Calculated properties

rhombohedral titanium ruthenium oxide TiRuO3 (space group R-3, no. 148) by GW (G₀W₀@PBE) => theoretical direct band gap 1.143 eV
KNaMgF4 (space group I4mm) by GW (G₀W₀@PBE) => theoretical direct band gap 10.33 eV
hexagonal tungsten molybdenum telluride WMoTe4 (space group P-6m2, no. 187) by GLLB-SC => theoretical direct band gap 1.253 eV
indium gallium selenide In2GaSe3, 2D form, uniaxial strain εxx = -1%, x ∥ shortest lattice vector by HSE06@PBE => theoretical direct band gap 2.615 eV
Nb2InScS4Se4, 2D form, strained +4% along both in-plane axes by rVV10 => theoretical direct band gap 0.235 eV
GeSSe, 2D form, strained +1% along both in-plane axes by HSE06+D3(BJ) => theoretical direct band gap 1.447 eV
RbNaPb2Cl6 (space group P4/mmm) by HSE06+D3(BJ) => theoretical direct band gap 2.356 eV
HfZrS4 (space group P-3m1), -2.4% uniaxial strain along [1-100] by GW (G₀W₀@PBE) => theoretical direct band gap 2.308 eV
monoclinic scandium indium aluminum nitride ScIn2Al2N5 (space group C2/m, no. 12) by LDA => theoretical direct band gap 2.040 eV
monoclinic In4BrClI2 (space group Cm, no. 8), under an applied pressure of 0.5 GPa by HSE06 => theoretical direct band gap 1.336 eV
cubic calcium chloride (space group Fm-3m, no. 225), shear strain of +2.25% between the [110] and [001] directions by PBEsol => theoretical direct band gap 4.705 eV [measured: unstrained CaCl2 (Pnnm): band gap 10.5 eV (single crystal, XPS and quantum yield)]
monoclinic magnesium zirconium tin oxide Mg4ZrSnO8 (space group P2/m, no. 10), (001) in-plane biaxial strain of +3% by rev-vdW-DF2 => theoretical direct band gap 3.219 eV
rhombohedral MoSTe (space group R3m, no. 160), (0001) in-plane biaxial strain of +3% by PBE+D3(BJ) => theoretical direct band gap 1.166 eV
tetragonal lead hafnium titanium oxide Pb2HfTiO6 (space group P4/mmm, no. 123), under an applied pressure of 2 GPa by HSE06 => theoretical direct band gap 2.833 eV
trigonal indium aluminum nitride InAlN2 (space group P3m1, no. 156) by r2SCAN => theoretical direct band gap 1.044 eV [measured: Al0.5In0.5N (alloy, wurtzite, P63mc): optical gap 2.56 eV (film, sputtered on sapphire, degenerate n-type 10^20-10^21 cm-3, Burstein-Moss shifted)]
orthorhombic gallium aluminum arsenide Ga2AlAs3 (space group Imm2, no. 44), uniaxially strained by +3% along [010] by GW (G₀W₀@PBE) => theoretical direct band gap 1.467 eV
orthorhombic magnesium zinc oxide MgZn2O3 (space group Cmc21, no. 36), uniaxially strained by -1.6% along [010] by GLLB-SC => theoretical direct band gap 3.296 eV [measured: MgZn2O3 (alloy, P63mc): band gap 3.99 eV (film, optical transmission)]
1T-SnSe2 (space group P-3m1), +2% biaxial strain in the (0001) plane by GW (G₀W₀@LDA) => theoretical direct band gap 0.637 eV [measured: unstrained SnSe2 (CdI2 type (C6), P-3m1): smallest direct gap 1.62 eV (direct transition, optical absorption)]
tetragonal magnesium zinc selenide MgZnSe2 (space group P-4m2, no. 115), (100) in-plane biaxial strain of +1% by GW (G₀W₀@PBE) => theoretical direct band gap 2.647 eV
orthorhombic copper indium gallium oxide Cu2InGaO4 (space group Pmma, no. 51), +4.5% [001] uniaxial strain, lateral dimensions fixed by PBE => theoretical direct band gap 0.306 eV
trigonal Mo3WS3Se5 (space group P3m1, no. 156), (0001) in-plane biaxial strain of +1.6% by rev-vdW-DF2 => theoretical direct band gap 1.308 eV
4H-zinc sulphide (space group P63mc, no. 186), (0001) in-plane biaxial strain of +1.6% by HSE06@PBE => theoretical direct band gap 3.020 eV [measured: unstrained ZnS (4H, P63mc): band gap 3.85 eV]
orthorhombic Al2SiO5 (space group Pnma, no. 62), lattice parameters set to Ga2SiO5 values by HSE06@PBE => theoretical direct band gap 6.167 eV [measured: unstrained Al2SiO5 (Pnma): band gap 9.1 eV (single crystal, XPS valence edge plus core-level electron energy loss onset)]
monoclinic rubidium potassium lanthanum telluride RbKLa2Te4 (space group C2/m, no. 12) by HSEsol => theoretical direct band gap 2.372 eV